When GeIn3SbS7 (P3m1) is calculated with DFT-LDA, the volume is 21.1 Å³ per atom.

We ran PW91 on MnCoNi2 (Pmmm) (remark: not the ground state) and found that its density of states within about 0.2 eV of the Fermi level is 1.150 states/eV per atom, its mean Fermi velocity is 2.251 10⁵ m/s, its spin polarisation near the Fermi level is 5.78 % and its largest spin moment on one atom is 2.667 μB.

We ran r2SCAN meta-GGA on a 2D form of GeI2 (germanium diiodide) (remark: without LO-TO splitting) and found that its highest zone-center phonon frequency is 188 cm⁻¹.

We ran DFT-LDA on a 2D form of In2S3 (indium sulfide) (on the lattice of Sb2S3) and found that its hole mass (harmonic mean over directions) is 0.578 m_e.

When GaAlAsSb (P3m1) is calculated with PBE+D3, the volume is 26.5 Å³ per atom.

When Nb4VC2N3 (P-6m2) is calculated with PET-OMat-S (machine-learned potential), the formation energy is -0.77 eV per atom.

Measurements on SiC (R3m) find a longitudinal speed of sound of 13270 m/s (21R, 300 K). Measurements on SiC (3C, F-43m) find a Debye temperature of 1200 K (300 K). Measurements on SiC (phase not stated) find a Knoop hardness of 2480 kgf/mm² (single crystal) and a transverse speed of sound of 7750 m/s, or 7.75 km/s (ceramic, ultrasonic pulse-echo). Measurements on SiC (α, P63mc) find a Poisson's ratio of 0.19 (ceramic). When 21R-silicon carbide is calculated with non-SCC DFTB (tight binding), the elastic constant C44 is 168.2 GPa, the Poisson's ratio (Hill average) is 0.141, the Vickers hardness (empirical estimate) is 28.15 GPa, the longitudinal speed of sound in a polycrystal is 11.89 km/s, the transverse speed of sound in a polycrystal is 7.683 km/s and the elastic Debye temperature is 1145 K.

When a 2D form of CuBi2S4 (on the lattice of MnBi2S4) is calculated with DFT (PBE), the density of states within about 0.2 eV of the Fermi level is 0.550 states/eV per atom.

In the lab, MgAl2O4 (Fd-3m) shows a formation enthalpy of -2299 kJ/mol (298 K, NIST-JANAF thermochemical tables). When MgAl2O4 (Pnma) is calculated with MACE-MPA-0 (machine-learned potential), the formation energy is -2.98 eV per atom.

When Ga4Se3S (P3m1) is calculated with optB86b-vdW, the calculated band gap is 0.83 eV.

When Ba3PbNb2O9 (P63/mmc) is calculated with r2SCAN meta-GGA, the calculated band gap is 2.95 eV.

In the lab, unstrained InP (zinc blende, F-43m) shows a band gap of 1.34 eV (300 K). When InP (indium phosphide) (+3% biaxial strain in the (001) plane, other dimensions held) is calculated with PBEsol0, the calculated smallest direct gap is 1.465 eV.

When Li2TaAsO6 (R3) is calculated with DFT (PBE), the hole mass (harmonic mean over directions) is 3.572 m_e.

When Sn3Bi2 (P-3m1) is calculated with DFT (PBEsol), the lowest optical phonon at the zone centre (negative if imaginary) is 37.26 cm⁻¹.

When Nb2AsP (Imm2) (-1% uniaxial strain along [100]) is calculated with DFT (PBE) (remark: doubtful), the density of states within about 0.2 eV of the Fermi level is 0.187 states/eV per atom.

Experimentally, PbS (Fm-3m) has a bulk modulus of 62.2 GPa (galena, single crystal, 298 K, from single-crystal elastic constants). When galena (lead sulfide) (Fm-3m) is calculated with PET-OMAD-S (machine-learned potential), the bulk modulus is 53 GPa.